| Formula | Space group | Case | Method | Remark | Result | experimental value |
|---|---|---|---|---|---|---|
| L10 NbIr | - | - | r²SCAN+D3 | - | lattice constant a 2.848 Å; lattice constant c 3.855 Å | a = 2.848, c = 3.863 Å (diffraction) |
| corundum-type Mg4Nb2O9 | - | - | revPBE+D3 | - | formation energy -2.71 eV per atom | formation enthalpy = -4424 kJ/mol (powder, DSC heat of reaction of MgO with Nb2O5) |
| boron nitride | F-43m | - | HSEsol | - | elastic constant C33 851 GPa; elastic constant C44 491 GPa; elastic constant C66 491 GPa | C44 = 480 GPa |
| CeRhAs | Pnma | - | vdW-DF3-opt2 | - | spin moment of Ce 0.00 μB | - |
| A15 V3Sn | - | - | BEEF-vdW | - | formation energy -0.04 eV per atom | formation enthalpy = -66.9 kJ/mol (cubic, 298 K) |
| potassium metaperiodate | I4_1/a | - | r2SCAN | - | lattice constant a 5.745 Å; lattice constant c 12.479 Å | a = 5.726, c = 12.607 Å (single crystal, 297 K, single-crystal X-ray diffraction) |
| ScSI | Pmmn | - | optB88-vdW | - | computed band gap 1.62 eV | - |
| fluorite-type cobalt disilicide | Fm-3m | - | LDA | - | longitudinal speed of sound 7.72 km/s; transverse speed of sound 3.90 km/s; Debye temperature 561 K | Debye temperature = 520 K (calorimetric, low-temperature specific heat) |
| magnesium gallium sulfide | C2/c | - | PBEsol | of the electrons alone, at long wavelengths | refractive index 2.42; birefringence 0.0746 | - |
| barium copper sulfide fluoride | P4/nmm | - | MS2 | - | formation energy -2.08 eV per atom | - |
| defect chalcopyrite zinc indium telluride | - | r2SCAN+rVV10 optimized structure | r²SCANh | - | computed band gap 1.87 eV | band gap = 1.4 eV (roughly, a direct gap, at an unstated temperature, by optical absorption) |
| sodium bromate | P2_13 | - | rVV10 | - | volume 14.9 Å³ per atom | volume = 15.09 Å³/atom (diffraction) |